Calculated properties

Ga₂SeTe [No. 160], isolated sheet, 3 layers by PET-MAD-S 1.6+D3(BJ) (machine-learned potential) => energy of cleavage 0.29 J/m^2
Ge₂PdPt₃Si₂ [No. 6] by DFT-PBEsol => a 5.727 angstrom, length of lattice vector b 3.585 angstrom, c lattice constant 6.029 angstrom
Mo₂S₃Se [No. 187], Sb_Se, 1 in 6 by DFT-PBE => computed maximum gap around the Fermi energy 0.437 eV, computed highest occupied to lowest unoccupied eigenvalue gap 0.000 eV; vs observed: Mo2S3Se (alloy, P63/mmc): optical gap = 1.79 eV (1 layer, photoluminescence)
AlBN₂(112̄0) surface [No. 156], 5.7 Å film by MS2 => E_vac − E_CBM 2.60 eV
ZrSiC2 [P63mc], (11-20) surface, 8.2 Å film by DFT-PBEsol => IP 3.71 eV
Ag2Cu2Al [R3m], (11-20) surface, 8.4 Å film by DFT-r2SCAN (remark: doubtful) => electronic density of states near the Fermi level (within about 0.2 eV) 0.337 states/eV per atom
C40 NbSi₂(0001) surface, 8.8 Å film by DFT (LDA) (remark: doubtful: it includes the strain energy of another functional's geometry) => surface energy 2.56 J/m^2
CaSi₂, (112̄0) slab, about 12 Å thick, with La for the outermost Ca by DFT-PBEsol => vacuum work function 3.77 eV
AlLa₂O₆Sc [No. 8] by SevenNet-l3i5 (machine-learned potential) => compression modulus 113 GPa
BaIO₂Sc [No. 15], S_I, 1 in 6 by DFT-r2SCAN => total magnetization of the cell 1 μ_B, highest spin magnetic moment among all atomic sites 0.782 μ_B
C₄Ti₃W [No. 166] by DFT-PBE => electronic density of states near the Fermi level (within about 0.2 eV) 0.273 states/eV per atom
Bi₄SeTe₂ [No. 166] by DFT-PBEsol (remark: without LO-TO splitting) => highest Γ-point phonon frequency 139 1/cm